crystal & symmetry & case & lab value & functional & remark & result \\
\hline
ordered Mg₀.₂₅Zn₀.₇₅O & Amm2 & uniaxial [001] strain of +1.5% & - & LDA & - & average volume per atom 12.2 Å³/atom \\
Ge₂Sb₂S₂Te₃ & Cm & 4 GPa & - & GGA-PBE & doubtful: the gap is so narrow that the bands may be crossed or inverted & theoretical E_gap 0.06 eV \\
MoSeS (molybdenum sulfoselenide) & P3̄m1 & under biaxial strain of -1.6% in the (0001) plane & - & r2SCAN+D3(BJ) & - & cell parameter a 3.181 angstrom; unit cell dimension c 25.51 angstrom; crystal density 6.149 g/cm³; mean distance to the closest neighbouring atom 2.453 angstrom; shortest S–X distance (X in the first shell) 2.403 angstrom; maximum first-shell bond length around sulfur 2.404 angstrom \\
HfSn₃S₈ & - & 2D sheet, isotropic in-plane strain of +1% & - & GGA-PBE & - & theoretical E_gap 0.94 eV \\
BN (boron nitride) & Fmm2 & -3.6% (010) biaxial strain, out-of-plane dimension fixed & - & rev-vdW-DF2 & - & energy difference ΔE with respect to the unstrained lattice 86.31 meV/atom; avg. in-plane stress (+ = tension) -46.32 GPa \\
MnCoPd₃Pt₃ & Pmm2 & - & - & SevenNet-l3i5 (machine-learned potential) & - & average volume per atom 15.0 Å³/atom \\
cubic tricesium hexafluoroaluminate & Fm3̄m & - & - & HSE & - & theoretical E_gap 8.72 eV \\
ordered Hf₀.₅Zr₀.₅S₂ & - & 2D sheet, isotropic in-plane strain of +3% & - & LDA & - & ionization potential (IP) 6.79 eV \\
Sn₅C₃Ge₂ & R3m & - & - & GGA-PBE & - & average volume per atom 20.6 Å³/atom \\
full-Heusler NbFe₂Al & Fm3̄m & +1.5% (001) biaxial strain, out-of-plane dimension fixed & - & PET-OMat-S (machine-learned potential) & - & energy difference ΔE with respect to the unstrained lattice 8.870 meV/atom; avg. in-plane stress (+ = tension) 7.060 GPa \\
CsGeClI₂ & Pmmm & - & - & RPBE+D3 & - & hole effective mass (harmonic mean over directions) 0.336 m_0 \\
AlTaO4 & I-4m2 & -1% biaxial strain in the (001) plane & - & GW (G0W0 from PBE) & - & theoretical E_gap 3.98 eV \\
GdSmCo₁₇ & R3m & - & - & PBE+U & - & cell parameter a 8.331 angstrom; unit cell dimension c 12.12 angstrom \\
Mn₃AlB₂ & P6₃/mmc & - & - & GGA-PBE & - & net spin moment 0.88 μB per atom \\
MgS₂ & P6₃/mmc & - & - & GGA-PBE & - & E − E(R3̄m) 2.61 meV/atom \\
ordered AlP₀.₂₅As₀.₇₅ & Pm & - & - & GFN1-xTB (tight binding) & - & average volume per atom 21.5 Å³/atom \\
CaB₆ (calcium boride) & Pm3̄m & - & volume = 10.21 Å³/atom (diffraction) & SCAN & - & average volume per atom 10.1 Å³/atom \\
Ge₂SbAlTe₅ & P3m1 & - & - & PET-OMAD-S (machine-learned potential) & doubtful: it includes the strain energy of another functional's geometry & heat of formation -0.17 eV/atom \\
rhombohedral BaTiO3 & R3m & - & - & r²SCAN & - & E − E(P4mm) -2.06 meV/atom \\
stannite-type CNTS & - & - & - & GGA-PBEsol & - & net spin moment 0.08 μB per atom \\
wurtzite HgTe & P63mc & -1.5% biaxial strain in the (11-20) plane & - & GGA-PBEsol & - & lowest optical phonon frequency at Γ (imaginary shown as negative) 15.39 cm⁻¹ \\
PbAl2ZrO6 & I-42m & at 15 GPa & - & r²SCAN & - & theoretical E_gap 1.93 eV \\
TaMoN₂ & Imm2 & - & - & AM05 & doubtful: it includes the strain energy of another functional's geometry & heat of formation -0.86 eV/atom \\
ordered Sn₀.₂₅Ge₀.₂₅Si₀.₅O₂ & Pm & under biaxial strain of +0.75% in the (001) plane & - & rigid-ion Morse (force field) & - & energy difference ΔE with respect to the unstrained lattice 1.465 meV/atom; avg. in-plane stress (+ = tension) 3.273 GPa \\